First-principles data

## FePdNi6 [No. 123], (001) biaxial strain, ε = +3%
DFT-PBEsol results
volume: 11 Å³ per atom

## NbSnO4 [No. 13]
DFT-PBE results
volume: 13 Å³ per atom

## Mn2ZrPbO6 [No. 146]
DFT (LDA) results
volume: 11 Å³ per atom

## RhCo2 [No. 12], uniaxial [010] strain of -2%
PET-OMat-S (machine-learned potential) results
energy relative to the unstrained cell: 3.201 meV/atom
uniaxial stress, positive in tension: -4.270 GPa

## rocksalt NbC [No. 225], (001) biaxial strain, ε = +2.4%
MEAM (force field) results
volume: 12 Å³ per atom
measured: unstrained NbC (Fm-3m): volume 11.16 Å³/atom (diffraction)

## MnFeCo2 [No. 99]
WC results
remark: doubtful
density of states within about 0.2 eV of the Fermi level: 1.370 states/eV per atom
mean Fermi velocity: 2.643 10⁵ m/s
spin polarisation near the Fermi level: -18.01 %
largest spin moment on one atom: 1.857 μB

## NbW3Se6Te2 [No. 6], ε = +1.6% along [010], all other strain components zero
PBE+D3(BJ) results
energy relative to the unstrained cell: 2.662 meV/atom
uniaxial stress, positive in tension: 2.572 GPa

## C, freestanding sheet
SCAN results
remark: doubtful
work function: 4.2 eV